DFT results

## GaP
PBE+D3(BJ) results
computed smallest direct gap: 1.736 eV
measured: smallest direct gap = 2.9 eV (sphalerite)

## SnTiBa<sub>2</sub>O<sub>6</sub> in P4/mmm, ε<sub>biax</sub> = +1.2% in the (001) plane
GGA-PBEsol results
strain normal to the (001) plane: -0.754 %

## 2H-WSe<sub>2</sub> in P6<sub>3</sub>/mmc, ε<sub>biax</sub> = -3.6% in the (0001) plane
LDA results
lowest optical phonon at the zone centre (negative if imaginary): 27.07 cm⁻¹

## orthorhombic FeS<sub>2</sub>
MS2 results
hole mass (harmonic mean over directions): 0.936 m_e

## Sc3AlN4 in Cmmm
LDA results
longest distance from Sc to its first shell of neighbours: 2.229 Å

## CoNi3Si8 in Pmmm
LDA results
remark: doubtful
density of states within about 0.4 eV of the Fermi level: 0.218 states/eV per atom

## ZnNa<sub>2</sub>Ge in Cmcm, sheared by +3.6% between the [010] and [100] axes
GGA-PBE results
mean distance to the nearest neighbour: 2.798 Å
shortest distance from Zn to its first shell of neighbours: 2.451 Å
longest distance from Zn to its first shell of neighbours: 2.759 Å

## D022 Ga<sub>3</sub>Ta
PET-MAD-S 1.6 (machine-learned potential) results
remark: without LO-TO splitting
highest zone-center phonon frequency: 228 cm-1

## In3AlGaN2Sb3 in Cm, No. 8
GGA-PBE results
volume: 23.9 Å³/atom

## ordered ZrSi<sub>0.75</sub>Ge<sub>0.25</sub> in P2/m
PET-OMAD-S (machine-learned potential) results
formation energy: -0.65 eV/atom

## Mn2Fe2CoNi3 in P4mm
MEAM (force field) results
volume: 11.5 Å³/atom

## Pd<sub>2</sub>La in P6/mmm, ε<sub>biax</sub> = -1% in the (0001) plane
GGA-PBEsol results
volume: 21.6 Å³/atom

## GaLaSrO<sub>4</sub> in I4mm, ε_[110] = -1%, uniaxial
GGA-PBEsol results
remark: doubtful
hole mass (harmonic mean over directions): 2.245 m_e

## ordered Cd<sub>0.5</sub>Hg<sub>0.5</sub>Te in P-6m2, initial structure: P-6m2
GGA-PBEsol results
volume: 33.1 Å³/atom

## BSb, sheet, +2% biaxial strain in its plane
GGA-PBE results
energy relative to the unstrained cell: 17.54 meV/atom
mean in-plane stress, positive in tension: 2.202 N/m

## CoMnRuSi in F-43m
GGA-PBE results
formation energy: -0.41 eV/atom

## PbBrI in P3m1
LDA results
volume: 35.7 Å³/atom

## VWO<sub>4</sub> in Cmmm, ε<sub>biax</sub> = -1% in the (001) plane
LDA results
longest distance from V to its first shell of neighbours: 1.913 Å
strain normal to the (001) plane: 0.877 %

## PtPd<sub>4</sub>Fe<sub>3</sub> in I4/mmm
LDA results
density: 12.33 g/cm³
mean distance to the nearest neighbour: 2.614 Å
lattice constant a: 3.756 Å
lattice constant c: 15.06 Å
mean distance from the Pd site to its 13 nearest neighbours: 2.731 Å

## ordered Mg<sub>0.5</sub>Zn<sub>0.5</sub>Se in P4/mmm
SevenNet-0 (machine-learned potential) results
elastic constant C44: 35.58 GPa
Poisson's ratio (Hill average): 0.296
longitudinal speed of sound in a polycrystal: 4.659 km/s
transverse speed of sound in a polycrystal: 2.509 km/s
elastic Debye temperature: 305.7 K

## beta′-RuNb
GGA-PBEsol results
volume: 15.5 Å³/atom
measured: volume = 15.88 Å³/atom (diffraction)

## SnLi<sub>2</sub>TeO<sub>6</sub> in R3
SevenNet-l3i5 (machine-learned potential) results
lowest optical phonon at the zone centre (negative if imaginary): 179.3 cm⁻¹

## Li<sub>7</sub>InO<sub>4</sub> in C2/m
GGA-PBE results
mean distance from the Li site to its 2 nearest neighbours: 1.841 Å

## M'-TaYO<sub>4</sub> in P2/c, ε<sub>biax</sub> = +1.6% in the (001) plane
MACE-MPA-0 (machine-learned potential) results
volume: 13.0 Å³/atom
measured: unstrained TaYO4 (P2/c): volume = 12.21 Å³/atom (diffraction)